Computed values

With LDA, we obtain for rock salt tin selenide (Fm3̄m, No. 225) (initial structure: rock salt) a K0 of 60 GPa. In the lab, SnSe (Pnma) shows a bulk modulus of 31 GPa (isothermal).
With MACE-MPA-0 (machine-learned potential), we obtain for cubic HfFeRhTl (F4̄3m, No. 216) a K0 of 147 GPa.
With LDA, we obtain for tetragonal YCrRh₆ (P4/mmm, No. 123) a K0 of 240 GPa.
Calculations on monoclinic AuSnAs (C2, No. 5) with PET-OMat-S (machine-learned potential) yield a K0 of 47 GPa.
Calculations on MoO2 (Pa-3) with MACE-MPA-0 (machine-learned potential) yield a K0 of 247 GPa.
With PET-OMat-S (machine-learned potential), we obtain for CoRh6Ag (P4/mmm) (remark: not the ground state) a K0 of 195 GPa.
Calculations on tetragonal FeRh₂In (P4/mmm, No. 123) with PET-OMat-S (machine-learned potential) yield a K0 of 170 GPa.
Calculations on tetragonal Tl₂MnF₅ (P4/mmm, No. 123) with PET-OMat-S (machine-learned potential) yield a K0 of 23 GPa.
Calculations on orthorhombic Pd₂AgCu₃ (Fddd, No. 70) with PBEsol yield a K0 of 169 GPa.
Calculations on orthorhombic Pd₄AgGa (Cmmm, No. 65) with PBEsol yield a K0 of 177 GPa.
Calculations on orthorhombic Y₂TiNb₃Ge₄ (C222, No. 21) with PET-OMat-S (machine-learned potential) yield a K0 of 116 GPa.
Calculations on trigonal ordered TaSnS₃.₅Se₀.₅ (P3m1, No. 156) with rVV10 yield a K0 of 41 GPa.
Calculations on tetragonal V₂PdAu (P4/mmm, No. 123) (cell parameters taken from V₂PdCu) with PBEsol yield a K0 of 336 GPa.
With MACE-MPA-0 (machine-learned potential), we obtain for Ir2Co3Rh (Pmm2) a K0 of 258 GPa.
With GAM, we obtain for Ga2AlAs3 (C222) a K0 of 55 GPa.
Calculations on orthorhombic TiNi₃Al₅ (Imm2, No. 44) with SevenNet-l3i5 (machine-learned potential) yield a K0 of 102 GPa.